Computed values

crystal; symmetry; system; theory; remark; result; measured
Ru4CuNi; P3m1; -; PET-OMat-S (machine-learned potential); -; "C44 91.00 GPa; Poisson's ratio (Voigt–Reuss–Hill average) 0.290; polycrystalline longitudinal elastic wave velocity vl 5.971 km s⁻¹; S-wave velocity of the polycrystalline material 3.249 km s⁻¹; Debye characteristic temperature from elastic data 456.8 K"; -
Pd2FeMn3; P4/mmm; -; MACE-MPA-0 (machine-learned potential); -; "C44 92.39 GPa; Poisson's ratio (Voigt–Reuss–Hill average) 0.305; polycrystalline longitudinal elastic wave velocity vl 5.062 km s⁻¹; S-wave velocity of the polycrystalline material 2.683 km s⁻¹; Debye characteristic temperature from elastic data 370.4 K"; -
CaSnCl6; R-3; -; PET-OMat-S (machine-learned potential); -; "C44 16.57 GPa; Poisson's ratio (Voigt–Reuss–Hill average) 0.225; polycrystalline longitudinal elastic wave velocity vl 3.353 km s⁻¹; S-wave velocity of the polycrystalline material 1.997 km s⁻¹; Debye characteristic temperature from elastic data 216.8 K"; -
K4Na2PBi; P-6m2; -; GGA-PBEsol; -; "C44 8.39 GPa; Poisson's ratio (Voigt–Reuss–Hill average) 0.255; polycrystalline longitudinal elastic wave velocity vl 3.253 km s⁻¹; S-wave velocity of the polycrystalline material 1.866 km s⁻¹; Debye characteristic temperature from elastic data 190.2 K"; -
CaPb2B6O12; R-3; -; MACE-MPA-0 (machine-learned potential); -; "C44 9.91 GPa; Poisson's ratio (Voigt–Reuss–Hill average) 0.254; polycrystalline longitudinal elastic wave velocity vl 3.922 km s⁻¹; S-wave velocity of the polycrystalline material 2.253 km s⁻¹; Debye characteristic temperature from elastic data 321.3 K"; -
NaInTiF6; P312; -; PET-OMat-S (machine-learned potential); -; "C44 8.02 GPa; Poisson's ratio (Voigt–Reuss–Hill average) 0.332; polycrystalline longitudinal elastic wave velocity vl 3.277 km s⁻¹; S-wave velocity of the polycrystalline material 1.643 km s⁻¹; Debye characteristic temperature from elastic data 209.1 K"; -
ordered Cd0.375Zn0.625S0.75Se0.25; P3m1; -; PET-MAD-S 1.6 (machine-learned potential); -; "C44 18.24 GPa; Poisson's ratio (Voigt–Reuss–Hill average) 0.338; polycrystalline longitudinal elastic wave velocity vl 4.508 km s⁻¹; S-wave velocity of the polycrystalline material 2.232 km s⁻¹; Debye characteristic temperature from elastic data 264.5 K"; -
MnU2; P6/mmm; -; PET-OMat-S (machine-learned potential); -; "C44 85.62 GPa; Poisson's ratio (Voigt–Reuss–Hill average) 0.343; polycrystalline longitudinal elastic wave velocity vl 3.938 km s⁻¹; S-wave velocity of the polycrystalline material 1.923 km s⁻¹; Debye characteristic temperature from elastic data 252.7 K"; -
Bi4In2CuAg; P3m1; -; PET-OMat-S (machine-learned potential); -; "C44 6.59 GPa; Poisson's ratio (Voigt–Reuss–Hill average) 0.424; polycrystalline longitudinal elastic wave velocity vl 2.443 km s⁻¹; S-wave velocity of the polycrystalline material 0.886 km s⁻¹; Debye characteristic temperature from elastic data 98.03 K"; -
AlLiSiS4; I-4; -; PET-OMAD-S (machine-learned potential); -; "C44 23.52 GPa; Poisson's ratio (Voigt–Reuss–Hill average) 0.289; polycrystalline longitudinal elastic wave velocity vl 4.899 km s⁻¹; S-wave velocity of the polycrystalline material 2.670 km s⁻¹; Debye characteristic temperature from elastic data 321.8 K"; -
ordered Cd0.5Zn0.5S0.25Se0.75; R3m; -; Stillinger-Weber (force field); -; "C44 28.93 GPa; Poisson's ratio (Voigt–Reuss–Hill average) 0.284; polycrystalline longitudinal elastic wave velocity vl 4.503 km s⁻¹; S-wave velocity of the polycrystalline material 2.475 km s⁻¹; Debye characteristic temperature from elastic data 283.4 K"; -
Cu5Nb3; P4/mmm; -; SevenNet-l3i5 (machine-learned potential); doubtful: it relaxed to a cell whose proportions differ from the given one's by over 8%; "C44 91.23 GPa; Poisson's ratio (Voigt–Reuss–Hill average) 0.372; polycrystalline longitudinal elastic wave velocity vl 5.065 km s⁻¹; S-wave velocity of the polycrystalline material 2.288 km s⁻¹; Debye characteristic temperature from elastic data 315.8 K"; -
AuPtK5O2; P4/mmm; -; GAM; -; "C44 8.42 GPa; Poisson's ratio (Voigt–Reuss–Hill average) 0.262; polycrystalline longitudinal elastic wave velocity vl 3.134 km s⁻¹; S-wave velocity of the polycrystalline material 1.781 km s⁻¹; Debye characteristic temperature from elastic data 188.8 K"; -
ordered Hg0.4Zn0.6Te; R3m; -; Stillinger-Weber (force field); -; "C44 14.47 GPa; Poisson's ratio (Voigt–Reuss–Hill average) 0.338; polycrystalline longitudinal elastic wave velocity vl 3.275 km s⁻¹; S-wave velocity of the polycrystalline material 1.621 km s⁻¹; Debye characteristic temperature from elastic data 173.6 K"; -
Sn6SiC; P3m1; -; PET-MAD-S 1.6 (machine-learned potential); -; "C44 19.79 GPa; Poisson's ratio (Voigt–Reuss–Hill average) 0.316; empirical-model Hv 3.207 GPa; polycrystalline longitudinal elastic wave velocity vl 3.777 km s⁻¹; S-wave velocity of the polycrystalline material 1.961 km s⁻¹; Debye characteristic temperature from elastic data 214.5 K"; -
CdHgZn3Te5; R3m; -; Stillinger-Weber (force field); -; "C44 15.98 GPa; Poisson's ratio (Voigt–Reuss–Hill average) 0.326; polycrystalline longitudinal elastic wave velocity vl 3.461 km s⁻¹; S-wave velocity of the polycrystalline material 1.758 km s⁻¹; Debye characteristic temperature from elastic data 187.9 K"; -
CuCaSr4; P4/mmm; -; HSEsol; -; "C44 7.08 GPa; Poisson's ratio (Voigt–Reuss–Hill average) 0.332; polycrystalline longitudinal elastic wave velocity vl 2.799 km s⁻¹; S-wave velocity of the polycrystalline material 1.403 km s⁻¹; Debye characteristic temperature from elastic data 134.3 K"; -
ZnRu4V3; R-3m; -; PET-OMat-S (machine-learned potential); -; "C44 89.33 GPa; Poisson's ratio (Voigt–Reuss–Hill average) 0.310; polycrystalline longitudinal elastic wave velocity vl 6.112 km s⁻¹; S-wave velocity of the polycrystalline material 3.209 km s⁻¹; Debye characteristic temperature from elastic data 448.0 K"; -
La2Ir4GaSn3; P-4m2; -; SevenNet-0 (machine-learned potential); -; "C44 11.54 GPa; Poisson's ratio (Voigt–Reuss–Hill average) 0.446; polycrystalline longitudinal elastic wave velocity vl 3.494 km s⁻¹; S-wave velocity of the polycrystalline material 1.091 km s⁻¹; Debye characteristic temperature from elastic data 132.6 K"; -
Ni9Pt2Co; P4/mmm; -; EAM (force field); -; "C44 109.2 GPa; Poisson's ratio (Voigt–Reuss–Hill average) 0.337; polycrystalline longitudinal elastic wave velocity vl 4.973 km s⁻¹; S-wave velocity of the polycrystalline material 2.467 km s⁻¹; Debye characteristic temperature from elastic data 367.7 K"; -
Ga2NiRu3; P-3m1; -; PET-OMat-S (machine-learned potential); -; "C44 80.99 GPa; Poisson's ratio (Voigt–Reuss–Hill average) 0.303; polycrystalline longitudinal elastic wave velocity vl 5.654 km s⁻¹; S-wave velocity of the polycrystalline material 3.005 km s⁻¹; Debye characteristic temperature from elastic data 420.9 K"; -
MgSc2CSn; P4/mmm; -; MACE-MPA-0 (machine-learned potential); -; "C44 73.51 GPa; Poisson's ratio (Voigt–Reuss–Hill average) 0.193; polycrystalline longitudinal elastic wave velocity vl 6.297 km s⁻¹; S-wave velocity of the polycrystalline material 3.883 km s⁻¹; Debye characteristic temperature from elastic data 487.8 K"; -
Nb7Ge; I4/mmm; -; MACE-MPA-0 (machine-learned potential); -; "C44 24.10 GPa; Poisson's ratio (Voigt–Reuss–Hill average) 0.417; polycrystalline longitudinal elastic wave velocity vl 5.131 km s⁻¹; S-wave velocity of the polycrystalline material 1.934 km s⁻¹; Debye characteristic temperature from elastic data 250.9 K"; -
HfNbAg; I4mm; -; MACE-MPA-0 (machine-learned potential); -; "C44 53.84 GPa; Poisson's ratio (Voigt–Reuss–Hill average) 0.404; polycrystalline longitudinal elastic wave velocity vl 3.776 km s⁻¹; S-wave velocity of the polycrystalline material 1.514 km s⁻¹; Debye characteristic temperature from elastic data 190.1 K"; -
Y2Hf2Ir3; R-3m; -; SevenNet-0 (machine-learned potential); doubtful: it relaxed to a cell whose proportions differ from the given one's by over 8%; "C44 31.40 GPa; Poisson's ratio (Voigt–Reuss–Hill average) 0.361; polycrystalline longitudinal elastic wave velocity vl 3.065 km s⁻¹; S-wave velocity of the polycrystalline material 1.431 km s⁻¹; Debye characteristic temperature from elastic data 170.8 K"; -
Ni5Rh4Ru; P3m1; -; PET-OMat-S (machine-learned potential); -; "C44 67.57 GPa; Poisson's ratio (Voigt–Reuss–Hill average) 0.323; polycrystalline longitudinal elastic wave velocity vl 5.663 km s⁻¹; S-wave velocity of the polycrystalline material 2.895 km s⁻¹; Debye characteristic temperature from elastic data 414.4 K"; -
VNi2Al; Fm-3m; -; GGA-PBEsol; -; "C44 120.4 GPa; Poisson's ratio (Voigt–Reuss–Hill average) 0.361"; -
lead telluride; P63/mmc; starting model isostructural with NiAs; GGA-PBEsol; -; "C44 38.35 GPa; Poisson's ratio (Voigt–Reuss–Hill average) 0.294; polycrystalline longitudinal elastic wave velocity vl 2.917 km s⁻¹; S-wave velocity of the polycrystalline material 1.575 km s⁻¹; Debye characteristic temperature from elastic data 161.6 K"; "PbTe (Fm-3m): Poisson's ratio 0.28 (300 K, ultrasonic pulse-echo); PbTe (NaCl type, Fm-3m): longitudinal speed of sound 2900 m/s, or 2.9 km/s, Debye temperature 127 K (298 K, diffraction, X-ray Debye-Waller factors); PbTe (rock-salt, Fm-3m): transverse speed of sound 1610 m/s (ultrasonic)"
Ir2Te; P63/mmc; -; SevenNet-l3i5 (machine-learned potential); -; "C44 48.35 GPa; Poisson's ratio (Voigt–Reuss–Hill average) 0.409; polycrystalline longitudinal elastic wave velocity vl 4.202 km s⁻¹; S-wave velocity of the polycrystalline material 1.649 km s⁻¹; Debye characteristic temperature from elastic data 208.3 K"; -
hexagonal tantalum disilicide; -; -; PET-OMat-S (machine-learned potential); -; "C44 120.4 GPa; Poisson's ratio (Voigt–Reuss–Hill average) 0.212; polycrystalline longitudinal elastic wave velocity vl 6.276 km s⁻¹; S-wave velocity of the polycrystalline material 3.795 km s⁻¹; Debye characteristic temperature from elastic data 509.8 K"; C44 143.7 GPa (resonant ultrasound spectroscopy), Poisson's ratio 0.19 (295 K, resonant ultrasound spectroscopy), Debye temperature 552 K (from elastic constants, resonant ultrasound)
AlNaCs2I6; P-3m1; -; PET-OMat-S (machine-learned potential); -; "C44 1.29 GPa; Poisson's ratio (Voigt–Reuss–Hill average) 0.290"; -
Fe7Al2; P-3m1; -; PET-OMat-S (machine-learned potential); -; "C44 59.57 GPa; Poisson's ratio (Voigt–Reuss–Hill average) 0.294; polycrystalline longitudinal elastic wave velocity vl 5.885 km s⁻¹; S-wave velocity of the polycrystalline material 3.181 km s⁻¹; Debye characteristic temperature from elastic data 464.9 K"; -